With PBE, we obtain for Nb3TiO8 in Cmmm a cell volume per atom of 11.7 Å³ per atom.

With PBE, we obtain for CrMnB8 in C2/m a cell volume per atom of 7.4 Å³ per atom.

With LDA, we obtain for PdPtGe2 in Pmn2_1 a cell volume per atom of 15.8 Å³ per atom.

With PBE+D3(BJ), we obtain for ZrSn2PtSe8 in P2/m a cell volume per atom of 24.5 Å³ per atom.

Calculations on HfSnS2Se2 in Cm with LDA yield a cell volume per atom of 23.1 Å³ per atom.

Calculations on HfSnO4 in I4_1/a with r2SCAN yield a cell volume per atom of 11.3 Å³ per atom.

Calculations on AgInBr4 in P21/c with PBEsol+D3(BJ) yield a cell volume per atom of 27.1 Å³ per atom.

Calculations on ScAl2InO6 in R3 with MACE-MPA-0+D3(BJ) (machine-learned potential) yield a cell volume per atom of 10.4 Å³ per atom.

Calculations on NiAgCu4 in Cm with EAM (force field) (remark: doubtful: it relaxed to a cell whose proportions differ from the given one's by over 8%) yield a cell volume per atom of 12.9 Å³ per atom.

With LDA, we obtain for GaGeTe in R-3m a cell volume per atom of 27.0 Å³ per atom.

With PBE, we obtain for W2MoSi6 in C2/m a cell volume per atom of 13.7 Å³ per atom.

With PBEsol, we obtain for Cu3Ni in Pm-3m a cell volume per atom of 11.1 Å³ per atom.

With MACE-MPA-0 (machine-learned potential), we obtain for FeS in Pnma a cell volume per atom of 11.9 Å³ per atom. Measurements on FeS (P-62c) find a volume of 15.11 Å³/atom (diffraction).

Calculations on SnSi2O6 in C222 with MACE-MPA-0 (machine-learned potential) yield a cell volume per atom of 16.5 Å³ per atom.

With SevenNet-0 (machine-learned potential), we obtain for Co3Ge2 in P-6m2 a cell volume per atom of 13.0 Å³ per atom.

Calculations on HfZrTiSe6 in R3 with rev-vdW-DF2 yield a cell volume per atom of 24.3 Å³ per atom.

Calculations on Na in Im-3m with PET-OMAD-S (machine-learned potential) yield a cell volume per atom of 36.2 Å³ per atom. As measured, it has a volume of 37.71 Å³/atom (5 K, diffraction).

Calculations on K2NaAlAs2 in Ibam with CHGNet 0.3.0 (machine-learned potential) yield a cell volume per atom of 29.4 Å³ per atom.

Calculations on W14TaMo in I-42m with EAM (force field) yield a cell volume per atom of 16.7 Å³ per atom.

Calculations on RuNiSi2 in P2_1 with PBEsol yield a cell volume per atom of 12.0 Å³ per atom.

With r2SCAN, we obtain for chalcopyrite ZnSnP2 in I-42d a cell volume per atom of 22.6 Å³ per atom.

Calculations on CoSnO3 in R-3 with SevenNet-0 (machine-learned potential) yield a cell volume per atom of 11.8 Å³ per atom.

With PET-OMat-S (machine-learned potential), we obtain for Cs2PbCdBr6 in P4/mmm a cell volume per atom of 39.3 Å³ per atom.

Calculations on InAl2GaAsPSb2 in Cm with PBE+D3 yield a cell volume per atom of 27.0 Å³ per atom.